First-principles data

K2CdSnS4 (potassium cadmium tin sulfide) in I-42m, no. 121, (001) facet, film 6.7 angstroms in thickness; SevenNet-l3i5 (machine-learned potential); surface energy 0.51 J/m²
Ti-Mn-Rh compound TiMnRh2 in P4/mmm, no. 123, (110) facet, film 6.5 angstroms in thickness; PBEsol+SOC; density of states within about 0.2 eV of the Fermi level 0.777 states/eV per atom; largest spin moment on one atom 3.820 μB; largest orbital moment on one atom, in size 0.032 μB
Ir6Zn5Ge (iridium zinc germanide) in Cmmm, no. 65, (010) facet, film 19.1 angstroms in thickness; DFT-PBEsol; calculated band gap 0.00 eV
brownmillerite In2O5Sr2, S_O (site 1 of 3), substituted fraction x = 1/20; evGW@r²SCAN; calculated widest gap near the Fermi level 2.547 eV; calculated gap between filled and empty levels 2.547 eV
Fe-Co-Pt-Ni compound Fe2Co3Pt2Ni in C2, no. 5, B_Ni, substituted fraction x = 1/4; EV93; density of states within about 0.4 eV of the Fermi level 0.825 states/eV per atom; spin polarisation near the Fermi level -55.73 %; net spin moment of the cell 47.3 μB; largest spin moment on one atom 2.873 μB
Ru-Fe-Al compound Ru2FeAl in P4/mmm, no. 123; BEEF-vdW; density of states within about 0.4 eV of the Fermi level 0.713 states/eV per atom; spin polarisation near the Fermi level 1.78 %; largest spin moment on one atom 2.504 μB
CGe3Si4 in P3m1, no. 156, Sn_C, substituted fraction x = 1/4; DFT-PBEsol; substitution energy -2.70 eV
Co-Ag-Al compound Co2AgAl4 in R3m, no. 160, (11-20) facet, film 4.2 angstroms in thickness; DFT-PBEsol; net moment 0.37 μB per atom
La-Ir-Ag compound La2IrAg in R-3m, no. 166; r²SCAN+SOC; volume 29.0 Å³ per atom
Mg4Cd4S4TeSe3 in I4/mmm; DFT-PBEsol; bulk modulus 72 GPa
ordered Zr0.2Ti0.8 in C2/m, no. 12, W_Ti, substituted fraction x = 1/24; DFT-HSE06; density of states within about 0.4 eV of the Fermi level 1.010 states/eV per atom
Zr3InB (zirconium indium boride) in Pm-3m, no. 221, neutral v_B, vs. pure elements, 35 atoms/cell; BEEF-vdW (remark: doubtful: it includes the strain energy of another functional's geometry); defect formation energy 1.49 eV
CNSTl in Pbcm, no. 57, (010) facet, film 10.0 angstroms in thickness; DFT-PBEsol; ionization potential 5.62 eV
Co3Si (cobalt silicide) in I4/mmm, no. 139, Ga_Si, substituted fraction x = 1/8; DFT-PBEsol; density of states within about 0.4 eV of the Fermi level 1.274 states/eV per atom; spin polarisation near the Fermi level -32.47 %; net spin moment of the cell 21.84 μB; largest spin moment on one atom 1.315 μB
Ag2MnSnS4 (silver manganese tin sulfide) in I-4, no. 82, Ge_Sn, substituted fraction x = 1/4; DFT-HSE06; calculated widest gap near the Fermi level 1.979 eV; calculated gap between filled and empty levels 1.979 eV; net spin moment of the cell 0.000 μB; largest spin moment on one atom 4.460 μB [experimental value: undoped Ag2MnSnS4 (monoclinic): band gap = 2.0 eV]
Zn2Sn2SiGeO10 in C2; DFT (LDA) (remark: doubtful: it includes the strain energy of another functional's geometry); energy of formation -2.09 eV per atom
V5GaAl2, (100) film, about 9 Å thick ({110} on the underlying tetragonal axes), with Zn for the outermost Al; DFT (LDA); calculated band gap 0.00 eV
Ba-Ir-Rh-Cu compound BaIrRhCu in R3m, no. 160; DFT-r2SCAN; calculated band gap 0.00 eV
La3CuN3 (lanthanum copper nitride) in P4/mmm, no. 123, neutral v_N (next to 1 Cu), 28 atoms per supercell; optPBE-vdW; density of states within about 0.4 eV of the Fermi level 0.304 states/eV per atom
AsScSe in Pnma, no. 62, (001) facet, film 9.0 angstroms in thickness; DFT-HSE06; mean distance to the nearest neighbour 2.579 Å; distance between the film's outermost nuclei 7.893 Å; shortest distance between two atoms 2.509 Å
Pt in I4/mmm, no. 139, (110) facet, film 11.9 angstroms in thickness; OFR2; work function 5.55 eV [experimental value: Pt (Fm-3m): work function = 5.4 eV ((110) face)]
Sn2PtSe6 in C2/m, sheet, 2 layers; DFT-HSE06; calculated band gap 1.53 eV
CaAg2TeSe4 in Imma, (110) surface, 5.7 Å film; DFT-HSE06; ionization potential 5.47 eV
Hg4Mg2S2SeTe3 in Cm, no. 8; DFT-PBEsol; energy of mixing from MgHg2STe2 and MgHg2SSe2 in the P3m1 structure -2.813 meV/atom
KNa2YCl6 (potassium sodium yttrium chloride) in R3, no. 146, Te_Cl (site 1 of 2), substituted fraction x = 1/18; DFT-PBEsol; net spin moment of the cell 1 μB; largest spin moment on one atom 0.612 μB
TlMnSbI6 in P312, (11-20) surface, 11.3 Å film; DFT-HSE06; mean distance to the nearest neighbour 2.878 Å; distance between the film's outermost nuclei 11.56 Å; shortest distance between two atoms 2.707 Å
C2N4TaZr5 in P-6m2, no. 187, neutral v_N (6-fold site), vs. pure elements, 48 atoms/cell; DFT-HSE06 (remark: doubtful: it includes the strain energy of another functional's geometry); defect formation energy 3.09 eV
Ag3LaGa2O6 (silver lanthanum gallium oxide) in C2/m, no. 12; M11-L (remark: doubtful); hole mass (harmonic mean over directions) 1.558 m_e
Ba-Pt-Zn compound Ba2Pt3Zn6 in P31m, no. 157, neutral v_Zn (8-fold site), 33 atoms per supercell; DFT-PBEsol; density of states within about 0.4 eV of the Fermi level 0.380 states/eV per atom
HfCoGe (hafnium cobalt germanide) in Pnma, no. 62, (001) facet, film 10.7 angstroms in thickness; DFT-HSE06; density of states within about 0.2 eV of the Fermi level 0.569 states/eV per atom
Ca-Au-Bi compound CaAuBi in F-43m, no. 216, (110) facet, film 9.7 angstroms in thickness; DFT-PBEsol; density of states within about 0.2 eV of the Fermi level 0.199 states/eV per atom
Pt3Sn2 in Cmcm, In substituting for Sn (7-fold site), 1 in 12; rev-vdW-DF2; density of states within about 0.4 eV of the Fermi level 0.401 states/eV per atom